DFT results

monoclinic Ti3VO8 [C2/m] by SevenNet-l3i5 (machine-learned potential) -> B0 217 GPa
cubic CsOs2O6 [Fd-3m], (001)-plane biaxial strain: +3% by PET-OMAD-S (machine-learned potential) -> volume per atom 15.0 Å³/atom
KYPt2As2 [Pmm2] by r2SCAN meta-GGA -> density of states within about 0.2 eV of the Fermi energy 0.454 states/eV per atom
monoclinic NaAu3S2 [C2/m] by optB88-vdW -> calculated Eg 1.03 eV
rhombohedral Ag2BiNbO6 [R-3] by PBE0 (remark: doubtful: the step to a band edge, which was taken from another method's bands, may not hold here) -> calculated Eg 1.84 eV
MgZnO2 [Pmn21], +3% uniaxial strain along [010] by GGA-PBE -> unit-cell edge length a 3.271 Å, lattice parameter b 5.721 Å, lattice constant c 5.517 Å, density 3.914 g/cm³, avg. NN distance rNN 1.973 Å, shortest bond length from O to its first coordination sphere 1.972 Å
tetragonal BaSrZr2O6 [P4/mmm] by GGA-PBE -> volume per atom 14.8 Å³/atom
rhombohedral InFeO3 [R-3] by GGA-PBE -> formation energy per atom -1.35 eV per atom
cubic SrCuSb [F-43m] by r2SCAN meta-GGA -> volume per atom 25.9 Å³/atom
Sc2O2S [P63/mmc], +1.5% uniaxial strain along [1-100], other dimensions held by GGA-PBE -> hole eff. mass (directional harmonic avg.) 0.847 m_0
monoclinic HfPtS4 [P2/m] by r²SCAN+D3(BJ) -> hole eff. mass (directional harmonic avg.) 0.665 m_0
monoclinic In3Al5Sb8 [Cm], (010)-plane biaxial strain: +2% by CHGNet 0.3.0 (machine-learned potential) -> volume per atom 32.6 Å³/atom
SbVBi2I2 [P-6m2] by LAK -> density of states within about 0.2 eV of the Fermi energy 0.487 states/eV per atom, degree of spin polarisation around EF -24.77 %, maximum spin magnetic moment on a single atom 2.509 μ_B
MgGe2ZrO5 [P3m1], -0.75% biaxial strain in the (0001) plane by DFT-LDA -> conduction-band effective mass 0.70 m_0
tetragonal BiScAl2O6 [I-42m], under an applied pressure of 4 GPa by GGA-PBEsol -> hole eff. mass (directional harmonic avg.) 0.923 m_0
orthorhombic LiAgCl2 [Pmn2_1] by GGA-PBE (remark: without LO-TO splitting) -> maximum zone-center phonon frequency (no LO-TO splitting) 324 cm-1
HfSc3N4 [Pm-3m] by GGA-PBEsol -> density of states within about 0.2 eV of the Fermi energy 0.144 states/eV per atom
NiSi [Pnma], on the lattice of PtSi by GGA-PBEsol -> density of states within about 0.4 eV of the Fermi energy 0.406 states/eV per atom
HfWO5 [I4mm], at 9 GPa by GGA-PBE -> relative change in volume ΔV/V0 -6.987 %
NbSi3C2Ge2 [Cmm2] by rev-vdW-DF2 (remark: doubtful: it includes the strain energy of another functional's geometry) -> formation energy per atom 0.28 eV per atom
O3-NaCoO2, ε = +3% along [1-100], all other strain components zero by WC -> E_strain 8.004 meV per atom, uniaxial normal stress (compression negative) 8.994 GPa
cubic AlN [F-43m] by rVV10 -> formation energy per atom -1.52 eV per atom [measured: AlN (P63mc): formation enthalpy = -311.1 kJ/mol (high-temperature oxide melt drop solution calorimetry)]
tetragonal KSnO3 [P4mm], +5.4% shear, axes [100] and [001] by r2SCAN meta-GGA -> avg. NN distance rNN 2.140 Å, shortest bond length from Sn to its first coordination sphere 1.944 Å, longest Sn bond length in the first coordination shell 2.030 Å
trigonal Mg2CdZn3Te6 [P3m1] by PET-MAD-S 1.6 (machine-learned potential) -> polycrystalline shear modulus in the Voigt-Reuss-Hill approximation 17.26 GPa, modulus of elasticity (Hill average) 45.30 GPa, single-crystal elastic constant C11 67.54 GPa, single-crystal elastic constant C12 27.33 GPa, single-crystal elastic constant C13 24.43 GPa, single-crystal elastic constant C33 75.37 GPa